Calculated properties

crystal	space group	case	method	remark	result	experiment
silicon carbide	P-6m2, #187	+1% uniaxial strain along [1-100]	r2SCAN+rVV10	-	lattice parameter a 3.100 Å; cell length c 6.822 Å; ρ 2.361 g/cm³; average nearest-neighbor distance 1.782 Å; shortest bond length from C to its first coordination sphere 1.782 Å; distance from C to its farthest first-shell neighbor 1.788 Å	unstrained SiC (phase not stated, 6-layer polytype): density = 3.22 g/cm³ (ceramic, hot-pressed armor grade SiC-N, mixed 6H, 15R, 3C polytypes)
WSnS4	P-6m2, #187	-	r2SCAN+D3(BJ)	-	ρ 5.936 g/cm³; average nearest-neighbor distance 2.494 Å; lattice parameter a 3.366 Å; cell length c 12.28 Å; Sn-site bond length averaged over the 6 nearest neighbours 2.535 Å	-
PtNi3Si4	Pm, #6	-	DFT-r2SCAN	-	density of states within about 0.2 eV of the Fermi energy 0.286 states/eV per atom	-
Mg2PbPBr3	P4/mmm, #123	-	PBE+D3	-	density of states within about 0.2 eV of the Fermi energy 0.122 states/eV per atom	-
3C-aluminum nitride	-	-	DFT-r2SCAN	-	bulk modulus K 211 GPa	AlN (wurtzite, P63mc): bulk modulus = 210.4 GPa (derived from measured elastic constants)
lead(II) oxide	Cmce, #64	-	rev-vdW-DF2	-	atomic volume 19 A^3/atom	PbO (P4/nmm): volume = 19.83 Å³/atom (295 K, diffraction)
Co3Au3Sn2	P-6m2, #187	+3% biaxial strain in the (0001) plane	DFT-PBEsol	-	εzz (z normal to the (0001) plane) -3.239 %	-
ordered Mg0.5Zn0.5O	R-3m, #166	+2% uniaxial strain along [1-100]	DFT-PBEsol	-	atomic volume 10 A^3/atom	-
TlSbO3	R-3, #148	on the lattice of BiSbO3	DFT-r2SCAN	-	effective mass of electrons 0.91 m₀	-
defect chalcopyrite mercury gallium selenide	I-4, #82	+2% biaxial strain in the (001) plane, other dimensions held	PBE0@PBE	-	computed lowest direct band-gap energy E_dir 2.352 eV	unstrained HgGa2Se4 (thiogallate, I-4): smallest direct gap = 1.95 eV (300 K, optical)
SnCSe4	C2/m, #12	-	r2SCAN+SOC	-	density of states within about 0.4 eV of the Fermi energy 0.349 states/eV per atom	-
rhombohedral double perovskite Ba2LaIrO6	-	-	PW91	-	net spin moment 0.2 Bohr magnetons per atom	-
Al2Ru	Fm-3m	-	DFT-PBEsol	-	atomic volume 16 A^3/atom	-
Mg4ZnO5	I4/mmm	-	MACE-MPA-0 (machine-learned potential)	without LO-TO splitting	ω_max(Γ) 558 cm^-1	-
MoTaS4	-	two-dimensional structure	DFT-PBE	-	density of states within about 0.2 eV of the Fermi energy 0.445 states/eV per atom	-
TaNbN2	P-6m2	-	DFT-PBE	-	enthalpy of formation -1.4 eV/atom	-
stishovite (silica)	P42/mnm, #136	+1.5% uniaxial strain along [110]	non-SCC DFTB (tight binding)	-	strain energy per atom 3.183 meV per atom; stress along the uniaxial loading direction (positive for tension) 8.908 GPa	-
cubic cadmium telluride	-	-	mBJ	-	computed lowest direct band-gap energy E_dir 1.673 eV	band gap = 1.44 eV (298 K)
Co3NiSi8	Cmmm	+3% uniaxial strain along [100]	GFN1-xTB (tight binding)	-	atomic volume 14 A^3/atom	-
HfCo6Ge6	P6/mmm, #191	+2% uniaxial strain along [11-20]	PET-OMat-S (machine-learned potential)	-	atomic volume 13 A^3/atom	-
HfCo2	Fd-3m	at 3 GPa	DFT (LDA)	-	lowest q = 0 optical phonon frequency ν_opt (minus sign if imaginary) 106.2 cm^-1	-
CdZn2S3	P3m1, #156	-	DFT (LDA)	-	bulk modulus K 77 GPa	-
RuCoAl2	P4/mmm, #123	-2.4% biaxial strain in the (001) plane	SevenNet-l3i5 (machine-learned potential)	-	atomic volume 12 A^3/atom	-
W2RhCo5	Amm2	-	PET-OMat-S (machine-learned potential)	-	bulk modulus K 256 GPa	-